Calculated properties

We ran r2SCAN meta-GGA on t-LiMnO2 and found that its magnetic moment is 0.00 Bohr magnetons per atom.
We ran r²SCAN+rVV10 on Ag3BiTe3 (space group R-3) and found that its modulus of rigidity (G) is 15 GPa and its modulus of elasticity is 40 GPa.
We ran r2SCAN meta-GGA on RbK2Cu3As2 (space group R-3m) and found that its magnetic moment is 0.00 Bohr magnetons per atom.
When CuGaO2 (R-3m) is measured, the volume is 11.32 Å³/atom (diffraction). When delafossite CuGaO2 (space group R-3m) is calculated with r²SCAN+rVV10, the cell volume per atom is 10.8 Å³ per atom.
We ran r2SCAN meta-GGA on Li3Ho5S8 (space group R-3m) (remark: 4f moments left out) and found that its magnetic moment is 0.00 Bohr magnetons per atom.
We ran r2SCAN meta-GGA on the (010) face of ordered Hg0.25Zn0.75Te (space group Pmn21) and found that its IP is 5.32 eV.
When Ni2ScSbO6 (space group R3) (double counting: following, bands: r2scan, kelvin: 600) is calculated with r²SCAN+DMFT at 600 K with no U on the anions, the magnetic-ion character at the poorer band edge in DMFT, set to 0 if gapless or if a wide band determines the gap is 0.00 %.
We ran PBEsol+DMFT at 600 K with J = 0.31 eV, paramagnetic on BiRu2O6 (space group P-31m) (j: 0.31, double counting: following, bands: pbesol, kelvin: 600) and found that its Eg (DMFT, paramagnetic) is 0.0 eV, its DMFT mass enhancement 1/Z is 1.70, its linear specific-heat coefficient γ (DMFT, per f.u.) is 44.0 mJ/(mol K²), its largest long-lived local moment along one axis in paramagnetic DMFT is 0.70 μB and its largest DMFT instantaneous on-site magnetic moment (z component) is 1.69 μB.
When the (111) face of LiFe3Ni12 (space group Im-3m) is calculated with r2SCAN meta-GGA, the surface formation energy is 2.22 J m-2.
We ran HSE06 hybrid DFT on BaSbO2Cl (space group Cmcm) and found that its calculated band gap Eg is 3.98 eV.
We ran r2SCAN meta-GGA on NaHgPO4 (space group Cmcm) and found that its incompressibility is 77 GPa.
When Sr3As2O6 (space group P-1) is calculated with HSE06 hybrid DFT, the calculated band gap Eg is 4.61 eV.